Simulation summary

NbSnS4 (niobium tin sulfide) [P2/m]
functional: DFT-LDA
N(E) within ~0.2 eV of E_F: 0.461 states/eV per atom

Ba2HfTaO6 (barium hafnium tantalum oxide) [P4/mmm]
functional: BEEF-vdW
N(E) within ~0.2 eV of E_F: 0.261 states/eV per atom

intermetallic Ti4FeAl5 [P4/mmm]
functional: DFT (PBEsol)
N(E) within ~0.2 eV of E_F: 0.922 states/eV per atom

WN (tungsten mononitride) [I41md]
functional: rMS-RPBEl
N(E) within ~0.2 eV of E_F: 0.371 states/eV per atom
mean magnitude of the group velocity on the Fermi surface: 5.959 10⁵ m/s

LaYP2 (lanthanum yttrium phosphide) [R-3m]
functional: r2SCAN meta-GGA
N(E) within ~0.2 eV of E_F: 0.055 states/eV per atom

Fe2Si (diiron silicide) [P-3m1], +1% biaxial strain in the (0001) plane
functional: HSE06 hybrid DFT
N(E) within ~0.2 eV of E_F: 0.353 states/eV per atom
spin polarisation near the Fermi level: -26.44 %
highest spin magnetic moment among all atomic sites: 2.981 μ_B

intermetallic Sc3Ir2Zn [P4/mmm], on the lattice of Sc3Co2Zn
functional: DFT (PBEsol)
N(E) within ~0.2 eV of E_F: 0.361 states/eV per atom
Voigt–Reuss–Hill shear modulus: 84.00 GPa
Young's modulus (Voigt–Reuss–Hill average): 218.2 GPa
elastic constant C11: 282.1 GPa
elastic constant C12: 140.5 GPa
elastic constant C13: 138.7 GPa

VS [I41md], on the lattice of NbS
functional: r2SCAN meta-GGA
N(E) within ~0.2 eV of E_F: 1.058 states/eV per atom
mean magnitude of the group velocity on the Fermi surface: 2.231 10⁵ m/s
Voigt–Reuss–Hill shear modulus: 63.01 GPa
Young's modulus (Voigt–Reuss–Hill average): 147.0 GPa
elastic constant C11: 188.4 GPa
elastic constant C12: 10.91 GPa

Pd5InSb (palladium indium antimonide) [P4/mmm]
functional: DFT-LDA
N(E) within ~0.2 eV of E_F: 0.199 states/eV per atom

MnFe2Si (manganese iron silicide) [Fm-3m], +1.5% biaxial strain in the (001) plane
functional: DFT (PBEsol)
N(E) within ~0.2 eV of E_F: 0.878 states/eV per atom
mean magnitude of the group velocity on the Fermi surface: 1.419 10⁵ m/s
spin polarisation near the Fermi level: 95.84 %
highest spin magnetic moment among all atomic sites: 2.343 μ_B
total energy per atom referenced to zero strain: 0.490 meV/atom
mean in-plane normal stress in the tension-positive convention: 2.188 GPa

TiCr2S6 (titanium chromium sulfide) [C2/m], +1.5% uniaxial strain along [010]
functional: r²SCAN+rVV10
N(E) within ~0.2 eV of E_F: 0.401 states/eV per atom
spin polarisation near the Fermi level: 51.49 %
highest spin magnetic moment among all atomic sites: 2.546 μ_B
total energy per atom referenced to zero strain: 1.407 meV/atom
uniaxial tensile stress (negative in compression): 1.728 GPa

BaMn2Ge2 (barium manganese germanide) [I4/mmm], -1% biaxial strain in the (001) plane
functional: DFT (PBEsol)
N(E) within ~0.2 eV of E_F: 0.606 states/eV per atom
spin polarisation near the Fermi level: -45.63 %
highest spin magnetic moment among all atomic sites: 2.288 μ_B
magnetocrystalline anisotropy K per atom (K > 0 for an easy axis): 0.300 meV/atom
volumetric magnetocrystalline anisotropy K_mc (positive for easy axis, negative for easy plane): 2.393 MJ/m³
orbital contribution to the magnetic moment of the most magnetic element: 0.028 μ_B
measured: unstrained BaMn2Ge2 (I4/mmm): ordered moment = 3.6 μB (for Mn, 2 K, neutron diffraction)

intermetallic Fe4CoRh [F-43m]
functional: MS-B86bl
N(E) within ~0.2 eV of E_F: 1.213 states/eV per atom
spin polarisation near the Fermi level: -37.25 %
highest spin magnetic moment among all atomic sites: 2.337 μ_B

intermetallic Ta6PdGa [Pm-3]
functional: DFT-LDA
N(E) within ~0.2 eV of E_F: 1.463 states/eV per atom

TaNb4MoC3 (tantalum niobium molybdenum carbide) [Cm]
functional: r2SCAN meta-GGA
N(E) within ~0.2 eV of E_F: 0.376 states/eV per atom

intermetallic LaCuAuSn2 [I-4m2], on the lattice of LaCuAuGe2
functional: vdW-DF3-opt1
N(E) within ~0.2 eV of E_F: 0.263 states/eV per atom

intermetallic AuInSn [R3m]
functional: MS-PBEl
N(E) within ~0.2 eV of E_F: 0.428 states/eV per atom

BaYAs (barium yttrium arsenide) [I4/mmm]
functional: LAK
N(E) within ~0.2 eV of E_F: 1.141 states/eV per atom

TiMoS4 (titanium molybdenum sulfide) [P-6m2]
functional: rev-vdW-DF2
N(E) within ~0.2 eV of E_F: 0.279 states/eV per atom

intermetallic Ta3Cu [Cmmm], at 8 GPa
functional: DFT (PBEsol)
N(E) within ~0.2 eV of E_F: 0.775 states/eV per atom
mean magnitude of the group velocity on the Fermi surface: 4.443 10⁵ m/s

Nb3Se2 (niobium selenide) [I4/mmm], +1% biaxial strain in the (001) plane
functional: SOGGA
N(E) within ~0.2 eV of E_F: 0.460 states/eV per atom

InWOBr4 [C2/m]
functional: rev-vdW-DF2
N(E) within ~0.2 eV of E_F: 0.828 states/eV per atom

Ti4Zr2GeAs2 [Amm2], at 4.5 GPa
functional: LAK
N(E) within ~0.2 eV of E_F: 0.394 states/eV per atom

intermetallic ZrNi6Zn [P-6m2], on the lattice of TiNi6Zn
functional: r2SCAN meta-GGA
N(E) within ~0.2 eV of E_F: 1.065 states/eV per atom

TiVB2 (titanium vanadium boride) [Pmc21]
functional: BEEF-vdW
N(E) within ~0.2 eV of E_F: 0.447 states/eV per atom

θ-CuAl2
functional: OFR2
N(E) within ~0.2 eV of E_F: 0.336 states/eV per atom

intermetallic RuIrCu3Al5 [Cm]
functional: r2SCAN meta-GGA
N(E) within ~0.2 eV of E_F: 0.298 states/eV per atom

NbSn2Se6 (niobium tin selenide) [C2/m], at 0.5 GPa
functional: r²SCAN+D3(BJ)
N(E) within ~0.2 eV of E_F: 0.202 states/eV per atom

intermetallic Pt7In [Fm-3m]
functional: HISS
remark: doubtful
N(E) within ~0.2 eV of E_F: 0.782 states/eV per atom

intermetallic EuPd5 [F-43m]
functional: DFT (PBEsol)
N(E) within ~0.2 eV of E_F: 2.524 states/eV per atom
spin polarisation near the Fermi level: 71.00 %
highest spin magnetic moment among all atomic sites: 6.350 μ_B

intermetallic Ca3Ag2Ga [P4/mmm]
functional: revTPSS
N(E) within ~0.2 eV of E_F: 0.609 states/eV per atom

intermetallic Sc5Ag4Zn [P4/mmm], -3% uniaxial strain along [110]
functional: HSE06 hybrid DFT
N(E) within ~0.2 eV of E_F: 0.565 states/eV per atom
uniaxial tensile stress (negative in compression): -2.863 GPa